With rev-vdW-DF2, we obtain for AlNi₃Te₄Br₄ (P1, #1) a V/N of 23.8 Å3/atom.
Calculations on the Fe-Ga-Al compound Fe₃GaAl₂ (P4/mmm, #123) with PET-OMat-S (machine-learned potential) yield a V/N of 12.0 Å3/atom.
With PBEsol, we obtain for MgTi₂CuZn₂CdSi₂ (Amm2, #38) a V/N of 15.4 Å3/atom.
With r2SCAN, we obtain for L12 Pt₃Al a V/N of 14.7 Å3/atom.
Calculations on Zr₅BN₄ (I4/m, #87) with PBEsol yield a V/N of 12.3 Å3/atom.
Calculations on the Mn-Ni-Ga compound MnNi₆Ga (P6̄m2, #187) with r2SCAN (remark: doubtful) yield a V/N of 11.2 Å3/atom.
With MACE-MPA-0 (machine-learned potential), we obtain for Ti2NbP (Cmcm) a V/N of 15.5 Å3/atom.
Calculations on ZrTi3Co4Ge4 (Cm) with r2SCAN yield a V/N of 14.3 Å3/atom.
With r2SCAN, we obtain for silver chromium titanium selenide (Ag₂Cr₂TiSe₆) (P3̄1m, #162) a V/N of 21.1 Å3/atom.
When MgGeO3 (C2/c) is measured, the volume is 10.88 Å³/atom (293 K, diffraction). Calculations on magnesium metagermanate (MgGeO₃) (Cm, #8) with MACE-MPA-0 (machine-learned potential) yield a V/N of 11.3 Å3/atom.
Calculations on the Ti-V-Mn-Cu compound Ti₆V₆MnCu₂ (Fmmm, #69) with PET-OMat-S (machine-learned potential) yield a V/N of 14.4 Å3/atom.
Calculations on Cs₂NiPdC₄N₄Br₂ (I4/mmm, #139) with SevenNet-0 (machine-learned potential) yield a V/N of 23.4 Å3/atom.